When rubidium tetrachlorocuprate(II) (Rb2CuCl4) (Cmce) is calculated with r2SCAN+U+rVV10, the isotropic shear modulus is 9.01 GPa, the isotropic Young's modulus is 23.7 GPa, the isotropic Poisson's ratio is 0.317, the elastic constant C11 is 50.4 GPa, the elastic constant C12 is 13.5 GPa and the elastic constant C13 is 13.5 GPa.
When orthorhombic OsB2 (Pmmn) is calculated with revPBE, the isotropic shear modulus is 165 GPa, the isotropic Young's modulus is 420 GPa, the isotropic Poisson's ratio is 0.270, the elastic constant C11 is 525 GPa, the elastic constant C12 is 172 GPa and the elastic constant C13 is 122 GPa. In the lab, it shows a Young's modulus of 410 GPa.
When α-elemental bismuth is calculated with HSE06+D3, on the crystal relaxed again in that (remark: relaxed again to a volume 8% smaller than its ground state's), the isotropic shear modulus is 25.6 GPa, the isotropic Young's modulus is 64.9 GPa, the isotropic Poisson's ratio is 0.266, the elastic constant C11 is 98.2 GPa, the elastic constant C12 is 27.1 GPa and the elastic constant C13 is 31.7 GPa. Measurements on Bi (R-3m) find a shear modulus of 12.35 GPa, a Young's modulus of 31.7 GPa (in tension), a Poisson's ratio of 0.3336 (polycrystal, 298 K), a C11 of 63.7 GPa (trigonal, single crystal, 298 K, adiabatic), a C12 of 24.7 GPa (single crystal, 301 K, adiabatic) and a C13 of 24.7 GPa (trigonal, single crystal, 298 K, adiabatic).
When B1 lead sulphide is calculated with r2SCAN+D3, the isotropic shear modulus is 33.3 GPa, the isotropic Young's modulus is 84.4 GPa, the isotropic Poisson's ratio is 0.267, the elastic constant C11 is 148 GPa, the elastic constant C12 is 16.5 GPa and the elastic constant C13 is 16.5 GPa. Experimentally, PbS (Fm-3m) has a shear modulus of 32.6 GPa (galena), a Young's modulus of 68.95 GPa (polycrystal, resonant ultrasound spectroscopy), a Poisson's ratio of 0.267 (treated as isotropic solid), a C11 of 126 GPa (cubic, single crystal, 298 K) and a C12 of 29.8 GPa (300 K).
We ran rev-vdW-DF2 on IrAs3 (Im-3) and found that its isotropic shear modulus is 85.8 GPa, its isotropic Young's modulus is 212 GPa, its isotropic Poisson's ratio is 0.234, its elastic constant C11 is 259 GPa, its elastic constant C12 is 69.9 GPa and its elastic constant C13 is 69.9 GPa.
We ran revPBE+D3 on filled skutterudite Ru4CeSb12 and found that its isotropic shear modulus is 61.6 GPa, its isotropic Young's modulus is 156 GPa, its isotropic Poisson's ratio is 0.266, its elastic constant C11 is 227 GPa, its elastic constant C12 is 53.0 GPa and its elastic constant C13 is 53.0 GPa. When it is measured, the C11 is 152 GPa (filled skutterudite, single crystal, 77 K, ultrasonic phase comparison).
We ran RPBE on cubanite (Fe2CuS3) (Pnma) and found that its isotropic shear modulus is 22.9 GPa, its isotropic Young's modulus is 60.6 GPa, its isotropic Poisson's ratio is 0.323, its elastic constant C11 is 97.5 GPa, its elastic constant C12 is 38.5 GPa and its elastic constant C13 is 37.7 GPa.
We ran DFT-r2SCAN on Al2Ca3Si3O12 (Ia-3d) and found that its isotropic shear modulus is 109 GPa, its isotropic Young's modulus is 269 GPa, its isotropic Poisson's ratio is 0.238, its elastic constant C11 is 325 GPa, its elastic constant C12 is 93.6 GPa and its elastic constant C13 is 93.6 GPa. When it is measured, the shear modulus is 104 GPa (garnet), the Poisson's ratio is 0.24 (grossular, isotropic mean value for mineral), the C11 is 318.9 GPa (grossular garnet, single crystal, 300 K) and the C12 is 91.2 GPa (grossular, garnet, single crystal, 298 K, 99 mol% grossular).
We ran MS2 on YAB (yttrium aluminum borate) (R32) and found that its isotropic shear modulus is 89.2 GPa, its isotropic Young's modulus is 233 GPa, its isotropic Poisson's ratio is 0.308, its elastic constant C11 is 413 GPa, its elastic constant C12 is 210 GPa and its elastic constant C13 is 98.2 GPa. In experiments on it, the C11 is 404.7 GPa (295 K, ultrasonic pulse-echo), the C12 is 211.4 GPa (295 K, ultrasonic pulse-echo) and the C13 is 97.5 GPa (295 K, ultrasonic pulse-echo).
When calcium metagermanate perovskite (Pnma) is calculated with RPBE, the isotropic shear modulus is 93.3 GPa, the isotropic Young's modulus is 232 GPa, the isotropic Poisson's ratio is 0.243, the elastic constant C11 is 264 GPa, the elastic constant C12 is 94.2 GPa and the elastic constant C13 is 83.1 GPa. Experimentally, it has a shear modulus of 109.5 GPa (ultrasonic interferometry with synchrotron X-rays).
When L12 ZrRh3 (Pm-3m) is calculated with HSEsol, the isotropic shear modulus is 144 GPa, the isotropic Young's modulus is 363 GPa, the isotropic Poisson's ratio is 0.264, the elastic constant C11 is 401 GPa, the elastic constant C12 is 185 GPa and the elastic constant C13 is 185 GPa.
We ran PBE0 on dilithium tetraborate (Li2B4O7) (I4_1cd) and found that its isotropic shear modulus is 44.7 GPa, its isotropic Young's modulus is 98.8 GPa, its isotropic Poisson's ratio is 0.106, its elastic constant C11 is 130 GPa, its elastic constant C12 is 6.8 GPa and its elastic constant C13 is 25.5 GPa. In the lab, Li2B4O7 (I41cd) shows a C11 of 135 GPa (single crystal, constant electric field), a C12 of 8.9 GPa (single crystal, 298 K, plate resonance) and a C13 of 30 GPa (single crystal).